DFT results

crystal	space group	system	functional	remark	result	observed
ordered In0.4Ga0.6P0.6As0.4	Cm, monoclinic	-	DFT (r2SCAN)	-	calculated widest gap near the Fermi level 0.593 eV; calculated gap between filled and empty levels 0.593 eV	-
hexagonal LiO	-	-	hybrid DFT (HSE06)	-	calculated widest gap near the Fermi level 4.441 eV; calculated gap between filled and empty levels 4.441 eV	optical gap 3.0 eV (powder, 295 K, UV/Vis diffuse reflectance)
In2Ga3AlN6	R3	O substituting for N (site 4 of 4), 1 in 12	hybrid DFT (HSE06)	-	calculated widest gap near the Fermi level 1.655 eV; calculated gap between filled and empty levels 0.000 eV	-
Sn2TiO4	P42/mbc	Se substituting for Sn, 1 in 8	HSEsol	-	calculated widest gap near the Fermi level 1.668 eV; calculated gap between filled and empty levels 1.668 eV	Sn2TiO4 (P42/mbc): optical gap 1.5 eV (roughly, the onset of the photovoltage, at an unstated temperature, by surface photovoltage spectroscopy, on a powder)
BSF	P21/m, monoclinic	-	optB88-vdW	-	calculated widest gap near the Fermi level 3.090 eV; calculated gap between filled and empty levels 3.090 eV	-
La3NTe3	C2/m	P substituting for Te (next to 5 La and 1 Te), 8.33% P	revM11	-	calculated widest gap near the Fermi level 5.816 eV; calculated gap between filled and empty levels 5.816 eV; net spin moment of the cell 1 μB; largest spin moment on one atom 0.247 μB	-
ZrS3	P21/m, monoclinic	gallium substituting for zirconium, 1 in 8	DFT-PBEsol	-	calculated widest gap near the Fermi level 0.480 eV; calculated gap between filled and empty levels 0.091 eV	undoped ZrS3 (monoclinic, P21/m): optical gap 2.17 eV (single crystal, optical transmission)
LiNbO2	P63/mmc, hexagonal	rhenium substituting for lithium, 1 in 8	HISS	-	calculated widest gap near the Fermi level 1.640 eV; calculated gap between filled and empty levels 1.640 eV	-
Cs4RhO4	I4/m, tetragonal	fluorine substituting for oxygen, 1 in 16	hybrid DFT (HSE06)	not the ground state	calculated widest gap near the Fermi level 1.663 eV; calculated gap between filled and empty levels 1.663 eV; largest spin moment on one atom 1.546 μB	-
Al3B2P3As2	R3m, rhombohedral	-	r2SCAN+D3(BJ)	-	calculated widest gap near the Fermi level 0.848 eV; calculated gap between filled and empty levels 0.848 eV	-
Sb2AsS2	C2/m, monoclinic	beryllium substituting for arsenic, 1 in 6	HSE06+D3(BJ)	-	calculated widest gap near the Fermi level 0.811 eV	-
MgMoN2	P63/mmc, hexagonal	chlorine substituting for nitrogen, 1 in 16	r2SCAN+D3(BJ)-ATM	-	calculated widest gap near the Fermi level 0.307 eV; calculated gap between filled and empty levels 0.000 eV	-
K2SnTeO6	R3, rhombohedral	neutral potassium self-interstitial, 40-atom cell	DFT (r2SCAN)	-	calculated widest gap near the Fermi level 3.203 eV; calculated gap between filled and empty levels 0.000 eV	-
tetragonal BaTiO3	P4mm	Hf substituting for Ti, 25% Hf	ωB97X	-	calculated widest gap near the Fermi level 8.600 eV; calculated gap between filled and empty levels 8.600 eV	undoped BaTiO3 (tetragonal, P4mm): band gap 3.2 eV
Bi3Sb9Se10Cl2Te6	P1, triclinic	middle pair	r2SCAN+D3(BJ)-ATM	-	calculated widest gap near the Fermi level 0.431 eV; calculated gap between filled and empty levels 0.000 eV	-
antifluorite Mg2Ge	Fm-3m	S substituting for Ge, 6.25% S	hybrid DFT (HSE06)	-	calculated widest gap near the Fermi level 0.337 eV; calculated gap between filled and empty levels 0.000 eV	undoped Mg2Ge (Fm-3m): band gap 0.53 eV (300 K, indirect)
tavorite LiFeSO4F	-	niobium substituting for sulfur, 1 in 4	HISS	doubtful	calculated widest gap near the Fermi level 2.308 eV	-
YSc5AlN7	Cm	-	hybrid DFT (HSE06)	-	calculated widest gap near the Fermi level 1.179 eV; calculated gap between filled and empty levels 1.179 eV	-
Rb2NiBr4Cl2	I4/mmm	Co substituting for Ni, 1 in 4	ωB97X	-	calculated widest gap near the Fermi level 4.682 eV; calculated gap between filled and empty levels 4.682 eV; net spin moment of the cell 1 μB; largest spin moment on one atom 1.428 μB	-
W2MoSe2Te4	P-6m2	-	hybrid DFT (HSE06)	-	calculated widest gap near the Fermi level 0.369 eV; calculated gap between filled and empty levels 0.369 eV	-
ordered Cd0.5Zn0.5S0.375Se0.625	P3m1, trigonal	antimony substituting for selenium (site 2 of 5), 1 in 15	hybrid DFT (HSE06)	-	calculated widest gap near the Fermi level 0.869 eV; calculated gap between filled and empty levels 0.000 eV	-
Ca2ScBiO6	P21/c, monoclinic	arsenic substituting for bismuth, 1 in 4	hybrid DFT (HSE06)	-	calculated widest gap near the Fermi level 3.602 eV; calculated gap between filled and empty levels 3.602 eV	-
ordered Ga1.5Al0.5Se0.5Te2.5	Cm, monoclinic	antimony substituting for selenium, 1 in 5	hybrid DFT (HSE06)	-	calculated widest gap near the Fermi level 1.044 eV; calculated gap between filled and empty levels 1.044 eV; net spin moment of the cell 1 μB; largest spin moment on one atom 0.521 μB	-
ordered PbSnSe0.5Te1.5	P1, triclinic	-	hybrid DFT (HSE06)	-	calculated widest gap near the Fermi level 0.534 eV; calculated gap between filled and empty levels 0.534 eV	-